PBEsol+SOC gives Rb4RuO4 (C2/m) a theoretical VBM–CBM gap of 0.25 eV.
HSE06 gives ScNi4Zn (F-43m) a theoretical VBM–CBM gap of 0.00 eV.
HISS+SOC predicts that Mg2Au3Sb (P-3m1) (keeping the Mg2Ir3Sb lattice) has a theoretical VBM–CBM gap of 0.00 eV.
HSE06 gives w-boron monoarsenide a theoretical VBM–CBM gap of 1.80 eV. Experimentally, BAs (cubic (zinc blende), F-43m) has a band gap of 1.82 eV (single crystal, 300 K, UV-visible absorption).
WC gives hcp Al (P63/mmc) a theoretical VBM–CBM gap of 0.00 eV. When Al (Fm-3m) is measured, the band gap is 0 eV (a metal, no gap).
r²SCAN gives CsCl-type AuMg (+0.75% (001) biaxial strain) a theoretical VBM–CBM gap of 0.00 eV.
QSGW predicts that h-boron nitride (P63/mmc) (+1.5% strain along the [1-100] axis, no transverse cell relaxation) has a theoretical VBM–CBM gap of 6.80 eV. As measured, unstrained BN (hexagonal, P63/mmc) has a band gap of 5.9 eV (direct).
PBEsol gives Pb2ZrTiO6 (Cm) (-1.5% biaxial strain in the (010) plane) a theoretical VBM–CBM gap of 2.54 eV.
r²SCAN gives In2SnBi2 (C2/m) (-1% (100) biaxial strain) a theoretical VBM–CBM gap of 0.00 eV.
HSE06 gives Ta3Cu2 (I4/mmm) (4 GPa) a theoretical VBM–CBM gap of 0.00 eV.
HISS gives NiAuIn2 (R3m) (keeping the NiAuAg2 lattice) a theoretical VBM–CBM gap of 0.00 eV.
HSE06 gives MgZn2SeTe2 (P3m1) (+3.6% strain along the [0001] axis, no transverse cell relaxation) a theoretical VBM–CBM gap of 1.38 eV.
HSE06 gives Co2PdPt5 (I4/mmm) (+2.4% strain applied along the [001] axis) a theoretical VBM–CBM gap of 0.00 eV.
HSE06 gives CaLiYIn (F-43m) (keeping the CaLiScIn lattice) a theoretical VBM–CBM gap of 0.00 eV.
sX-LDA gives Sb5AlN3P3 (P3m1) (remark: doubtful: the gap is so narrow that the bands may be crossed or inverted) a theoretical VBM–CBM gap of 0.11 eV.
HSE06 gives Mg3Sc4Hf (P4/mmm) a theoretical VBM–CBM gap of 0.00 eV.
HSE06 predicts that TiIrRuCu (Pmmm) has a theoretical VBM–CBM gap of 0.00 eV.
HSE06 predicts that NbCo5 (P-62m) (remark: doubtful: the cell isn't fully relaxed) has a theoretical VBM–CBM gap of 0.00 eV.
r2SCAN-L predicts that TiVAl6 (P4/mmm) has a theoretical VBM–CBM gap of 0.00 eV.
HISS+SOC predicts that Hf4ZnAlO2 (P-6m2) has a theoretical VBM–CBM gap of 0.00 eV.
HSE06 gives TiAuAl (P-62m) a theoretical VBM–CBM gap of 0.00 eV.
r²SCAN predicts that carbon dioxide (CO2) (Pna21) has a theoretical VBM–CBM gap of 8.44 eV.
HSE06 predicts that SrVNO2 (P4mm) (keeping the SrNbNO2 lattice) has a theoretical VBM–CBM gap of 2.45 eV.
r²SCAN gives Cs4CuBr3 (Cmmm) a theoretical VBM–CBM gap of 2.64 eV.